First-principles data

We ran r²SCAN on A15 V3Sn (-0.5% uniaxial strain along [110]) and found that its density of electronic states g(E) within roughly 0.2 eV on either side of the Fermi level is 1.422 states/eV per atom, its strain energy is 0.112 meV/atom and its uniaxial stress (tension positive) is -0.280 GPa.
When the vanadium sulfide VS2 (space group R-3m) (on the lattice of TaS2) is calculated with r2SCAN+rVV10, the density of electronic states g(E) within roughly 0.2 eV on either side of the Fermi level is 0.341 states/eV per atom, the ⟨vF⟩ is 1.214 10⁵ m/s, the spin polarisation near the Fermi level is 96.52 % and the max. atomic spin moment ms is 1.180 Bohr magnetons.
When Ga2Al2P3Sb (space group C2) is calculated with DD-r2SCANH, the calculated VBM–CBM gap is 1.88 eV.
When MgAgCl3 (space group R-3) (+1.5% biaxial strain in the (0001) plane) is calculated with r2SCAN+D3(BJ)-ATM, the static relative permittivity is 8.4.
When the La-Au-Ga compound LaAuGa2 (space group R-3m) (+3% biaxial strain in the (0001) plane) is calculated with WC, the density of electronic states g(E) within roughly 0.2 eV on either side of the Fermi level is 0.467 states/eV per atom and the ⟨vF⟩ is 5.415 10⁵ m/s.
We ran r2SCAN+SOC on the Hf-Ru-In compound HfRu2In (space group Immm) and found that its volume per atom is 16.5 Å3/atom.
When Cu2TeBr6 (space group R-3) (+1.2% uniaxial strain along [1-100]) is calculated with rev-vdW-DF2, the strain energy is 0.370 meV/atom and the uniaxial stress (tension positive) is 0.349 GPa.
When Mg2BN2Cl (space group C2/c) is calculated with GGA-PBEsol (remark: without LO-TO splitting), the top zone-centre optical mode is 1737 1/cm.
We ran GGA-PBEsol on the Pd-Ni-In compound PdNiIn2 (space group P4/mmm) and found that its volume per atom is 16.0 Å3/atom.
When ScGaN2 (space group R-3m) (-1% uniaxial strain along [0001]) is calculated with DD-RSH-CAM, the calculated VBM–CBM gap is 2.81 eV.
When KLuS2 (space group R-3m) is calculated with GGA-PBEsol, the wavenumber of the lowest-lying optical phonon at the Brillouin zone centre (negative if imaginary) is 98.98 1/cm, the average κL at room temperature is 4.898 W/mK, the phonon thermal conductivity perpendicular to the c-axis at room temperature is 5.971 W/mK, the c-axis lattice thermal conductivity at room temperature is 2.751 W/mK and the average lattice thermal conductivity of the isotopically pure crystal at room temperature is 4.924 W/mK.
We ran DD-PBE0 on anatase TiO2 (space group I4_1/amd) (-0.75% uniaxial strain along [100]) and found that its calculated VBM–CBM gap is 3.62 eV. Measurements on unstrained TiO2 (anatase, I41/amd) find a band gap of 3.2 eV (bulk value).
We ran TPSS on Ni2SiO4 spinel and found that its calculated VBM–CBM gap is 1.35 eV.
We ran DFT-LDA on CsRbHCl (space group R3m) (-0.8% biaxial strain in the (0001) plane) (remark: without LO-TO splitting) and found that its top zone-centre optical mode is 605 1/cm.
When the Hf-Zr compound Hf3Zr (space group Cmmm) is calculated with BLYP, the formation energy from the elements is 0.06 eV per atom.
We ran DFT-LDA on CsRbK4Te2H2 (space group I4/mmm) and found that its directionally averaged hole effective mass (harmonic mean) is 0.593 m_0, its G_VRH is 12.66 GPa, its modulus of elasticity (Hill average) is 31.14 GPa, its highest Gamma-point phonon wavenumber of the calculated cell is 934.9 1/cm, its Hill-averaged Poisson ratio is 0.229 and its longitudinal sound velocity vl (polycrystalline) is 3.209 km s⁻¹.
We ran BEEF-vdW on WRu2Ir (space group P4/mmm) and found that its basal-plane ρλ is 7.513 10⁻¹⁶ Ω m² and its bulk resistivity × MFP, c direction is 7.918 10⁻¹⁶ Ω m².
We ran r²SCAN on Cu2CdGeSSe3 (space group Cm) and found that its directionally averaged hole effective mass (harmonic mean) is 0.170 m_0.
When the manganese copper germanide Mn2CuGe (space group P4/mmm) is calculated with N12, the density of electronic states g(E) within roughly 0.2 eV on either side of the Fermi level is 0.526 states/eV per atom, the ⟨vF⟩ is 3.124 10⁵ m/s, the spin polarisation near the Fermi level is -20.32 % and the max. atomic spin moment ms is 2.429 Bohr magnetons.
When Ge3Te (space group P4/mmm) is calculated with HSE, the calculated VBM–CBM gap is 0.00 eV.
We ran GGA-PBEsol on Zn5S4Te (space group R3m) (at 3 GPa) and found that its wavenumber of the lowest-lying optical phonon at the Brillouin zone centre (negative if imaginary) is 32.58 1/cm.
We ran GGA-PBEsol on Ti4GaC2S (space group P-6m2) and found that its volume per atom is 12.7 Å3/atom.
When the tungsten oxide WO3 (space group P-42_1m) (-2.25% biaxial strain in the (100) plane, other dimensions held) is calculated with vdW-DF-C09 (remark: doubtful: the cells may differ in a second way, such as a distortion that only some of them made, so their differences needn't come from the stated change), the strain energy is -2.801 meV/atom.
When KCd2InSe2S2 (space group Fmm2) is calculated with LDA+SOC, the calculated minimum direct band gap is 0.677 eV.
When the bismuth molybdenum nitride BiMoN3 (space group Cmcm) (-3% biaxial strain in the (001) plane) is calculated with HSE, the a-axis length is 3.399 Å, the b-axis length is 13.05 Å, the lattice constant c is 6.239 Å, the ρ_calc is 8.325 g/cm³, the mean nearest-neighbour distance is 1.909 Å and the shortest bond length from Mo to its first coordination sphere is 1.792 Å.
We ran r²SCAN on the sodium yttrium oxide NaYO2 (space group P6_3/mmc) (+2% uniaxial strain along [11-20]) and found that its average lateral strain is -0.372 %.
We ran GGA-PBEsol on the calcium nickel silicide CaNi2Si (space group P6_3/mmc) and found that its volume per atom is 16.4 Å3/atom. In the lab, it shows a volume of 17.16 Å³/atom (diffraction).
We ran vdW-DF3-opt2 on the Ru-Ni-Al compound Ru2NiAl3 (space group P-3m1) (+4.5% biaxial strain in the (0001) plane) and found that its density of electronic states g(E) within roughly 0.2 eV on either side of the Fermi level is 0.257 states/eV per atom, its strain energy is 60.21 meV/atom and its half-trace of the in-plane stress tensor (compression negative) is 15.46 GPa.
When the gallium niobium oxide GaNbO4 (space group F-43m) is calculated with GGA-PBEsol (remark: without LO-TO splitting), the top zone-centre optical mode is 1015 1/cm.
When the Li-Sc-Au-Al compound LiScAuAl (space group F-43m) is calculated with HSE12s (remark: without LO-TO splitting), the top zone-centre optical mode is 382 1/cm.
We ran DFT-LDA on CV2 (space group P-3m1) (+3% uniaxial strain along [0001], other dimensions held) and found that its density of electronic states g(E) within roughly 0.2 eV on either side of the Fermi level is 0.549 states/eV per atom and its ⟨vF⟩ is 1.993 10⁵ m/s.
We ran r²SCAN on V4SiC2P (space group P-6m2) and found that its ρ_calc is 5.351 g/cm³, its mean nearest-neighbour distance is 2.151 Å, its a-axis length is 3.013 Å, its lattice constant c is 11.32 Å and its ⟨d⟩ from the Si site to its 12 NNs is 2.773 Å.